DFT results

The (011) surface of K2TaVN4 (Pbca) was studied in r2SCAN (remark: may be polar), where its surface energy per unit area equals 1.48 J m-2. Within r2SCAN, the In9Ni4Nd11 (100) surface (#65) (spin polarisation off) is found to have a surface energy per unit area of 1.14 J m-2. the Au12Ta (310) surface (#204) was studied in r2SCAN, where its surface energy per unit area equals 1.01 J m-2. Within r2SCAN, CuGdGe24Si32P5H (#1) (remark: the magnetic order is undecided) is found to have a magnetic moment of 0.11 Bohr magnetons per atom. Within r2SCAN+rVV10, BeSb2 (#15) is found to have a formation enthalpy of 0.01 eV atom⁻¹. Within a hybrid's calculation of manganese's light (HSE06 ΔSCF on r2SCAN+U's structure, scaled to measurement), alpha-V2Sr2O7 (#2) is found to have a Mn²⁺ photoluminescence (PL) energy of 1.75 eV. Within r2SCAN, PtBiTe (#164) is found to have a formation enthalpy of -0.34 eV atom⁻¹. the AlCo3Ta2 (11-21) surface (#194) was studied in r2SCAN, where its surface energy per unit area equals 2.78 J m-2. Within r2SCAN+rVV10, Nb18Sb11HTe31 (Cm) (no spin) is found to have a ρ_calc of 8.02 g/cm3 and a cohesive energy of 4.28 eV atom⁻¹. Within HSE06+D3, TlIn3O8H8F4 (#2) is found to have a magnetic moment of 0.00 Bohr magnetons per atom. Within r2SCAN, the W4Ti (001) surface (#139) is found to have a surface energy per unit area of 3.19 J m-2. AuPtMn (#44) was studied in r2SCAN, where its maximum local moment m_max equals 4.07 Bohr magnetons, its magnetization equals 0.00 T, its spin polarization ratio at the Fermi energy (absolute value) equals 0.00 % and its magnetic energy difference ΔE = E_other − E_FM (lowest-energy other order) equals -80 meV per magnetic atom.